DFT (PBEsol) predicts that PbTiO3 in Imma has a mean atomic volume of 12.0 Å³/atom. As measured, PbTiO3 (P4mm) has a volume of 12.68 Å³/atom (298 K, diffraction).

DFT (PBEsol) predicts that V₂Nb₅ in R-3m has a mean atomic volume of 16.3 Å³/atom.

r2SCAN meta-GGA gives chalcopyrite CdGeP2 in I-42d (-0.5% uniaxial strain along [001]) a mean atomic volume of 22.4 Å³/atom. In experiments on unstrained CdGeP2 (I-42d), the volume is 22.15 Å³/atom (diffraction).

DFT (PBEsol) predicts that CoRh₂Pd in I-4m2 has a mean atomic volume of 13.1 Å³/atom.

SevenNet-l3i5 (machine-learned potential) predicts that TiTaC₂ in P-3m1 has a mean atomic volume of 10.7 Å³/atom.

r2SCAN meta-GGA gives Sr₂CaSbBr₂Cl in P4/mmm a mean atomic volume of 35.4 Å³/atom.

r2SCAN+D4 predicts that Fr₂KBiH₂F₄ in I4/mmm has a mean atomic volume of 22.2 Å³/atom.

WC predicts that K₂CdGeS₄ in C2 has a mean atomic volume of 26.4 Å³/atom.

r2SCAN meta-GGA predicts that TiCoBi in F-43m has a mean atomic volume of 17.9 Å³/atom.

HSE06 hybrid DFT predicts that TiPdZn2 in Imm2 has a mean atomic volume of 14.7 Å³/atom.

PET-OMat-S (machine-learned potential) gives Cd₂HgSeTe₂ in P1 a mean atomic volume of 34.3 Å³/atom.

PBEsol+U predicts that MgHg3Te4 in P-4m2 has a mean atomic volume of 34.3 Å³/atom.